First-principles data

In4AlP3As2 in Cm, (010) surface, 6.2 Å film
functional: HSE06@PBE
calculated bandgap: 1.09 eV

GeSi<sub>2</sub> in P3m1, trigonal, (11-20) face, 7.8 Å slab, dangling bonds saturated with H
functional: DFT (LDA)
calculated bandgap: 1.19 eV

CrSi<sub>2</sub> in P6<sub>4</sub>22, hexagonal, (0001) face, 10.5 Å thin film
functional: DFT-HSE06
calculated bandgap: 0.46 eV
measured: bulk CrSi2 (P6222): band gap = 0.35 eV

1T-TaS<sub>2</sub>
functional: DFT-PBEsol
calculated bandgap: 0.00 eV